First-principles data

| formula | symmetry | case | functional | remark | formation energy [eV/atom] | expt. |
|---|---|---|---|---|---|---|
| Ba2Y2AgAuTe6 | #38 | - | DFT-PBEsol | - | -1.26 | - |
| YSiTe3 | #162 | - | r²SCAN+D3(BJ) | - | -0.92 | - |
| ordered La2Te2.75S0.25 | #5 | - | DFT-r2SCAN | - | -1.88 | - |
| PtTa2S4Se2 | C2/m | sheet, 1 layer | DFT (LDA) | doubtful: it includes the strain energy of another functional's geometry | -0.87 | - |
| Ga2AlN2As | #156 | - | DFT-HSE06 | - | -0.41 | - |
| cubic Nb3Sn | - | - | LAK | - | -0.21 | NbSn0.3333 (alloy, Pm-3n): formation enthalpy = -21.59 kJ/mol, or -0.1678 eV/atom (298 K, Knudsen effusion mass spectrometry at high temperature) |
| ordered K2.5Li0.5Sb | #166 | - | SevenNet-0 (machine-learned potential) | - | -0.41 | - |
| Y2MoWAs6 | #6 | - | DFT-PBEsol | - | -0.14 | - |
| La4Ti2Zn2BiAs3O4 | Fmm2 | - | SevenNet-l3i5 (machine-learned potential) | - | -1.86 | - |
| Rb2K2OBr2 | I4/mmm | - | DFT-PBEsol | - | -1.53 | - |
| BaPd4Ge4 | I4/m | - | SCAN+rVV10 | doubtful: it includes the strain energy of another functional's geometry | -0.60 | - |
| MgZn4S4Se | #44 | - | r²SCAN+SOC | doubtful: it includes the strain energy of another functional's geometry | -1.09 | - |
| Rh2Ga5 | #15 | - | PET-OMAD-S (machine-learned potential) | - | -0.48 | - |
| NbRhAu | I4mm | - | PET-MAD-S 1.6 (machine-learned potential) | - | -0.37 | - |
| ordered W0.2Mo0.8Ge2 | #69 | - | DFT-HSE06 | doubtful: it includes the strain energy of another functional's geometry | -0.13 | - |
| HfZrVS6 | #146 | - | rVV10 | - | -1.40 | - |
| Mg4Pd5Bi4 | #160 | - | DFT-PBEsol | - | -0.49 | - |
| InGaAl4Sb6 | Cm | - | GAM | - | 0.22 | - |
| Sc5SiSe2S2 | #12 | - | MS1 | doubtful: it includes the strain energy of another functional's geometry | -1.60 | - |
| RbLiPdF6 | P312 | - | BEEF-vdW | doubtful: it includes the strain energy of another functional's geometry | -2.18 | - |
| Y4CuZn2Ga | #166 | - | MACE-MPA-0 (machine-learned potential) | - | -0.40 | - |
| BaRuP | #129 | - | DFT-r2SCAN | - | -0.99 | - |
| SrPb2Te3 | #164 | - | SOGGA | - | -0.77 | - |
| ZrS2 | #227 | - | DFT-HSE06 | - | -1.74 | ZrS2 (P-3m1): formation enthalpy = -135.3 kcal/mol (298 K) |
| Ag4In4Se5S3 | #1 | - | MS1 | doubtful: it includes the strain energy of another functional's geometry | -0.41 | - |
| Sr2Pd4AuGa3 | #115 | - | WC | doubtful: it includes the strain energy of another functional's geometry | -0.69 | - |
| GaAlAsSb | #160 | - | DFT-HSE06 | doubtful: it includes the strain energy of another functional's geometry | -0.37 | - |
| Mo2ReSSe5 | #8 | - | optB88-vdW | doubtful: it includes the strain energy of another functional's geometry | -0.51 | - |
| CsRbV2N4 | #216 | - | DFT-HSE06 | - | -0.84 | - |
| Mg2Al2S3Te2 | #164 | - | rev-vdW-DF2 | doubtful: it includes the strain energy of another functional's geometry | -1.08 | - |
| Na4LiSbO5 | #8 | - | DFT-HSE06 | - | -1.62 | - |
| Sc6Zn5Si | #65 | - | DFT-HSE06 | doubtful: it includes the strain energy of another functional's geometry | -0.46 | - |